Simulation summary

ordered Sn0.2Si0.8C in P3m1, No. 156 / GFN1-xTB (tight binding) / V/N 11.7 Å^3/atom
willemite-II Si3N4, -1.5% biaxial strain parallel to (001) / DFT-r2SCAN / calculated band gap 4.68 eV; vs experiment: unstrained Si3N4 (amorphous): band gap 5.0 eV (298 K)
Ru3Rh in Pm-3m, +3% biaxial strain in the (110) plane / optB86b-vdW / average DOS within approximately ±0.2 eV of the Fermi level 1.080 states/eV per atom / Fermi velocity averaged over the Fermi surface 5.619 10⁵ m/s / strain energy per atom 47.55 meV/atom / average in-plane stress (σxx + σyy)/2 (tensile > 0) 17.92 GPa
Li8GeO6 in P63cm, No. 185 / DFT-r2SCAN / calculated band gap 4.53 eV
Ni2CuSn in Amm2, No. 38 / LAK (remark: doubtful: it includes the strain energy of another functional's geometry) / E_form 0.04 eV/atom
lonsdaleite Si, ε = +1% along [1-100], all other strain components zero / PW91 / lowest optical phonon frequency at Γ (imaginary shown as negative) 104.0 cm⁻¹
Nb3VSe6 in P6322 / DFT-PBEsol / lattice parameter a 5.965 Å / c-axis length 12.57 Å / ρ 6.889 g/cc / mean nearest-neighbour distance 2.525 Å
Ba2TiSnO6 in Fm-3m / r²SCAN0 / calculated band gap 5.76 eV
Al6P3AsSb2 in Pm, No. 6 / revPBE / directionally averaged hole effective mass (harmonic mean) 0.283 mₑ
body-centered cubic Nb / revPBE / V/N 18.3 Å^3/atom; vs experiment: volume 17.98 Å³/atom (diffraction)
anti-CdI2-type Ta2C, -2.4% biaxial strain parallel to (0001) / PET-MAD-S 1.6 (machine-learned potential) / V/N 13.4 Å^3/atom; vs experiment: unstrained Ta2C (P-3m1): volume 13.77 Å³/atom (293 K, diffraction)
FeSO4F in C2/c / DFT-r2SCAN / maximum site-projected spin moment 4.210 μ_B; vs experiment: ordered moment 4.32 μB (for Fe, at 2 K, by neutron diffraction)
ordered InCl0.5Br0.5 in Amm2, No. 38 / DFT-r2SCAN (remark: doubtful: it includes the strain energy of another functional's geometry) / E_form -0.89 eV/atom
TaNb2 in Fmmm, No. 69 / LAK / average DOS within approximately ±0.2 eV of the Fermi level 1.315 states/eV per atom / Fermi velocity averaged over the Fermi surface 4.942 10⁵ m/s
Sc2Ge2Se5 in P-3m1, No. 164 / DFT-HSE06 / calculated band gap 1.19 eV
ordered W0.5Mo0.5S2, two-dimensional crystal, +1% in-plane uniaxial strain perpendicular to the shortest lattice vector / HSE06@PBE / calculated direct gap Eg,dir 2.222 eV
ZrSSe, sheet, +1.5% biaxial strain in its plane / WC (remark: doubtful) / ionization potential (IP) 5.87 eV
SbGaSe2Te in R3m, No. 160 / DFT (LDA) (remark: doubtful: it includes the strain energy of another functional's geometry) / E_form -0.25 eV/atom
Pb2HfNbO6 in P4/mmm, No. 123 / DFT-PBEsol / V/N 13.6 Å^3/atom
Co2Ni2Ag in R-3m, No. 166 / RPBE (remark: doubtful: it includes the strain energy of another functional's geometry) / E_form 0.28 eV/atom
cubic BaTiO3 in Pm-3m, -1.2% biaxial strain in the (111) plane / GW (G₀W₀@PBEsol) / calculated band gap 3.14 eV; vs experiment: unstrained BaTiO3 (Pm-3m): band gap 3.41 eV (thermal gap from high-temperature equilibrium conductivity (above 600 C), conductivity minimum vs PO2)
Ba2ZrSnO6 in P4/mmm, +3% biaxial strain in the (100) plane / WC / strain energy per atom 26.07 meV/atom / average in-plane stress (σxx + σyy)/2 (tensile > 0) 9.036 GPa
body-centered cubic Mo / DFT (LDA) / single-crystal elastic constant C44 106.3 GPa / VRH Poisson's ratio 0.311 / longitudinal sound velocity vl (polycrystalline) 6.607 km/s / vt (polycrystal) 3.462 km/s / Debye temperature derived from elastic moduli 466.0 K; vs experiment: C44 109.2 GPa (single crystal, 273 K), Poisson's ratio 0.32, longitudinal speed of sound 6.37 km/s (bcc, at 2.25 MHz), transverse speed of sound 3350 m/s (bcc), Debye temperature 460 K (calorimetric, natural isotopic composition)
Zr8O13 in R-3, No. 148 / HSEsol / calculated band gap 1.22 eV
GaP in Pa-3 / DFT-PBEsol / VRH Poisson's ratio 0.211 / Vickers hardness (empirical model) 8.799 GPa / longitudinal sound velocity vl (polycrystalline) 5.910 km/s / vt (polycrystal) 3.576 km/s / Debye temperature derived from elastic moduli 446.2 K; vs experiment: GaP (F-43m): Poisson's ratio 0.31 (single crystal), longitudinal speed of sound 6.3 km/s, transverse speed of sound 3.75 km/s; GaP (sphalerite, F-43m): Debye temperature 446 K; GaP (zinc-blende, F-43m): Knoop hardness 950 kgf/mm²
BeGa2O4 in P21/m, No. 11, +1.2% biaxial strain parallel to (001) / HSE06@PBE / calculated band gap 4.29 eV
CoIrTi2CuAl5 in Pm, No. 6 / DFT-PBEsol / calculated band gap 0.00 eV
TlAlH4 in I4/mcm / DFT-PBE / lattice parameter a 4.892 Å / c-axis length 12.13 Å / ρ 5.387 g/cc / mean nearest-neighbour distance 1.913 Å / shortest Tl nearest-neighbor distance 2.775 Å
ordered MgS0.875Se0.125 in P3m1, No. 156, -0.5% axial strain in the [0001] direction / DFT-r2SCAN / me* 0.27 mₑ
A15 Mo3Ir, +1.5% biaxial strain parallel to (110) / DFT-r2SCAN / average DOS within approximately ±0.2 eV of the Fermi level 1.168 states/eV per atom / strain energy per atom 9.311 meV/atom / average in-plane stress (σxx + σyy)/2 (tensile > 0) 6.495 GPa
YAlN2 in P3m1, No. 156 / DFT-PBE (remark: doubtful: it includes the strain energy of another functional's geometry) / E_form -1.42 eV/atom
CrN in P-6m2, No. 187 / DFT-PBE / ρ 6.803 g/cc / mean nearest-neighbour distance 2.018 Å / lattice parameter a 2.678 Å / c-axis length 2.594 Å / average distance from the Cr site to its 6 nearest neighbors 2.018 Å; vs experiment: CrN (NaCl type, Fm-3m): density 6.1 g/cm³ (X-ray density, X-ray powder diffraction)